Computed values

Q: What does r2SCAN, Reuss's bound at 300 K give for MgNi3B2 [P6222]?
A: The bulk modulus in the Reuss approximation at room temperature from the r2SCAN meta-GGA is 197 GPa.

Q: What does r2SCAN, Reuss's bound at 300 K give for MgKBO₃ [No. 198]?
A: The bulk modulus in the Reuss approximation at room temperature from the r2SCAN meta-GGA is 56.8 GPa.

Task: estimate the r2SCAN, Reuss's bound at 300 K result for KB6 [Pm-3m].
Answer: bulk modulus in the Reuss approximation at room temperature from the r2SCAN meta-GGA 134 GPa

Task: estimate the r2SCAN, Reuss's bound at 300 K result for MgIrSn [F-43m].
Answer: bulk modulus in the Reuss approximation at room temperature from the r2SCAN meta-GGA 110.2 GPa

Task: estimate the r2SCAN, Reuss's bound at 300 K result for the Mg-Hf-Zr compound MgHfZr [No. 129].
Answer: bulk modulus in the Reuss approximation at room temperature from the r2SCAN meta-GGA 67.2 GPa

Task: estimate the r2SCAN, Reuss's bound at 300 K result for 2H-InCuO₂.
Answer: bulk modulus in the Reuss approximation at room temperature from the r2SCAN meta-GGA 129 GPa

Task: estimate the r2SCAN, Reuss's bound at 300 K result for Na₃YB₂O₆ [No. 19].
Answer: bulk modulus in the Reuss approximation at room temperature from the r2SCAN meta-GGA 63 GPa

Task: estimate the r2SCAN, Reuss's bound at 300 K result for cobalt nickel beryllium silicide (CoNiBeSi) [No. 131].
Answer: bulk modulus in the Reuss approximation at room temperature from the r2SCAN meta-GGA 209.7 GPa

Task: estimate the r2SCAN, Reuss's bound at 300 K result for BeYb₂Si₂O₇ [No. 113].
Answer: bulk modulus in the Reuss approximation at room temperature from the r2SCAN meta-GGA 113.8 GPa

Q: What does r2SCAN, Reuss's bound at 300 K give for SrVO2(PO4) [P21/c]?
A: The bulk modulus in the Reuss approximation at room temperature from the r2SCAN meta-GGA is 75.2 GPa.

Task: estimate the r2SCAN, Reuss's bound at 300 K result for matlockite-type SrBrF.
Answer: bulk modulus in the Reuss approximation at room temperature from the r2SCAN meta-GGA 31 GPa
As measured, SrBrF (P4/nmm) has a bulk modulus of 52 GPa.

Task: estimate the r2SCAN+rVV10, Reuss's bound at 300 K result for NaCl-type YbTe.
Answer: bulk modulus in the Reuss approximation at room temperature from the r2SCAN meta-GGA 43.4 GPa
In experiments on it, the bulk modulus is 46 GPa (powder, high-pressure X-ray diffraction).

Q: What does r2SCAN, Reuss's bound at 300 K give for orthorhombic SnAg₃?
A: The bulk modulus in the Reuss approximation at room temperature from the r2SCAN meta-GGA is 78.6 GPa.

Q: What does r2SCAN, Reuss's bound at 300 K give for marcasite-type RuSb2 [Pnnm]?
A: The bulk modulus in the Reuss approximation at room temperature from the r2SCAN meta-GGA is 120 GPa.

Task: estimate the r2SCAN, Reuss's bound at 300 K result for Li5NdB16O28 [P1].
Answer: bulk modulus in the Reuss approximation at room temperature from the r2SCAN meta-GGA 50.3 GPa

Task: estimate the r2SCAN, Reuss's bound at 300 K result for TiTaRe2 [Fm-3m].
Answer: bulk modulus in the Reuss approximation at room temperature from the r2SCAN meta-GGA 265 GPa